DFT results

Task: estimate the r2SCAN result for Cu3AsS4 in I-42m (+1% [100] uniaxial strain) (remark: without LO-TO splitting).
Answer: top zone-centre optical mode 329 cm^-1

Q: What does LDA give for Ti2Pt2GePb in R3m?
A: The electron effective mass m* is 0.64 mₑ.

Task: estimate the HSE06 result for CaTi2Pt2 in I4/mmm.
Answer: mean density of states in a window of roughly ±0.2 eV centred on EF 0.420 states/eV per atom, GH 45.30 GPa, Hill-averaged Young's modulus 121.2 GPa, C11 193.7 GPa, C12 88.66 GPa and C13 96.98 GPa

Q: What does r2SCAN give for Ti2Co3NiAl6 in I4mm (at 3 GPa) (remark: without LO-TO splitting)?
A: The top zone-centre optical mode is 401 cm^-1.

Task: estimate the r2SCAN result for beryllium telluride in P42/mnm (at 1 GPa).
Answer: lowest optical phonon frequency at Γ (imaginary shown as negative) 18.86 cm^-1, mean phonon thermal conductivity κph at a temperature of 300 K 27.63 W/(m K), in-plane (⊥ c) lattice thermal conductivity at 300 K 21.82 W/(m K), c-axis phonon thermal conductivity κph at T = 300 K 39.25 W/(m K) and directionally averaged lattice thermal conductivity at 300 K without isotope scattering 33.58 W/(m K)

Task: estimate the r2SCAN result for NiAs-type BaO in P63/mmc (remark: doubtful: two programs disagree under PBEsol).
Answer: mean phonon thermal conductivity κph at a temperature of 300 K 4.707 W/(m K), c-axis phonon thermal conductivity κph at T = 300 K 5.255 W/(m K) and directionally averaged lattice thermal conductivity at 300 K without isotope scattering 4.719 W/(m K)
Experimentally, BaO (Fm-3m) has a thermal conductivity of 2.3 W/(m K) (300 K).

Q: What does PBEsol give for Sr2Pd2Mn2SiGe3 in C2?
A: The calculated band gap Eg is 0.00 eV.

Task: estimate the r2SCAN result for chalcopyrite beryllium silicon nitride in I-42d (at 7.5 GPa).
Answer: dilatation ΔV/V -2.959 %

Task: estimate the r2SCAN result for Ni2InAuSn2 in P-4m2.
Answer: mean density of states in a window of roughly ±0.2 eV centred on EF 0.456 states/eV per atom

Q: What does PBE0-1/3+SOC give for FrBiBr6 in R-3 (+2.25% biaxial strain in the (11-20) plane)?
A: The calculated band gap Eg is 2.48 eV.

Q: What does SG4 give for ordered ScTe0.5Se0.5 in P-6m2 (+1.5% [0001] uniaxial strain)?
A: The mean density of states in a window of roughly ±0.2 eV centred on EF is 0.775 states/eV per atom, the avg. Fermi velocity vF is 3.067 10⁵ m/s, the total energy per atom referenced to zero strain is 1.377 meV atom⁻¹ and the uniaxial tensile stress (negative in compression) is 1.023 GPa.

Q: What does PBEsol give for K2CaCdP2 in P-4m2?
A: The C33 is 48.57 GPa, the C44 is 12.32 GPa, the Poisson's ratio (Voigt–Reuss–Hill average) is 0.258, the vL (polycrystal) is 4.270 km/s, the aggregate shear-wave velocity VS is 2.440 km/s and the Debye temperature ΘD from the average sound velocity is 269.1 K.